Crystal & Space group & experiment & Theory & Result \\
\hline
Cd2SnO4 (dicadmium stannate) & Pbam, no. 55 & a = 5.546, b = 9.888, c = 3.193 Å (diffraction, on the paper's own axes) & revPBE+D3 & a-axis lattice constant 5.628 Å; b-axis length 9.990 Å; c lattice constant 3.217 Å \\
trirutile nickel tantalate & - & - & B3LYP & formation energy -2.79 eV per atom \\